First-principles data

| formula | space group | system | method | remark | result | experiment |
|---|---|---|---|---|---|---|
| Ti2HfBa3O9 | P-3m1 | - | HSE06 | - | theoretical minimum vertical band gap 3.830 eV | - |
| Zn4SSeTe2 | I-42m | - | HSE06 | - | atomic volume 25.1 A^3/atom | - |
| PNO | I212121 | -1% biaxial strain in the (010) plane | HSE06 | - | theoretical minimum vertical band gap 7.218 eV; energy relative to the unstrained structure 1.862 meV/atom; direction-averaged in-plane stress σ_ip (positive for tension) -1.981 GPa | - |
| VTi2C2Si | P3m1 | - | LDA | doubtful: it includes the strain energy of another functional's geometry | formation energy from the elements -0.80 eV per atom | - |
| B2 GaCo | Pm-3m | +1% uniaxial strain along [001] | SG4 | - | atomic volume 11.5 A^3/atom | unstrained GaCo (Pm-3m): volume 11.98 Å³/atom (diffraction) |
| WPd3S3Se2 | Cm | - | r2SCAN | - | formation energy from the elements -0.12 eV per atom | - |
| GaAlIn2Se4 | P1 | -1.6% biaxial strain in the (001) plane | r2SCAN | - | energy relative to the unstrained structure 2.771 meV/atom; direction-averaged in-plane stress σ_ip (positive for tension) -0.989 GPa | - |
| MnAgZnIn | P4mm | -0.75% uniaxial strain along [110] | PET-OMat-S (machine-learned potential) | doubtful: it relaxed to a cell whose proportions differ from the given one's by over 8% | energy relative to the unstrained structure 0.189 meV/atom; uniaxial stress (tension positive) -0.518 GPa | - |
| CdCu2SiTe3Se | Cm | - | HSE06 | doubtful | effective mass of electrons 0.12 m_e | - |
| CuMo3 | Immm | - | LDA | - | DOS near E_F (about ±0.2 eV) 0.772 states/eV per atom; Fermi velocity averaged over the Fermi surface 4.134 10⁵ m/s | - |
| MnTi7Ge4 | C2/m | +0.8% biaxial strain in the (001) plane | HSE06 | - | theoretical E_g 0.00 eV | - |
| Fe3CuNi2Ge2 | Fmmm | - | PET-OMat-S (machine-learned potential) | - | arithmetic mean of the Voigt and Reuss shear moduli 53.38 GPa; modulus of elasticity (Hill average) 142.1 GPa; Poisson's ratio (Voigt–Reuss–Hill average) 0.331; longitudinal sound speed in the polycrystalline material 4.949 km/s; v_t (polycrystal) 2.490 km/s; Debye temperature from elastic constants 364.1 K | - |
| LaAu4ZnIn | I-4m2 | - | HSE06 | without LO-TO splitting | highest Γ-point phonon frequency 200 cm⁻¹ | - |
| Al7P2As3Sb2 | R3m | - | PBE0-1/3 | - | theoretical E_g 2.06 eV | - |
| ordered Ba0.75Sr0.25C2 | C2 | +1.8% shear strain between [100] and [010] | HSE06 | - | theoretical minimum vertical band gap 3.573 eV; energy relative to the unstrained structure 0.641 meV/atom; shear stress 0.494 GPa | - |
| TiMoPtAl3 | Amm2 | - | PET-OMat-S (machine-learned potential) | - | compression modulus 151 GPa | - |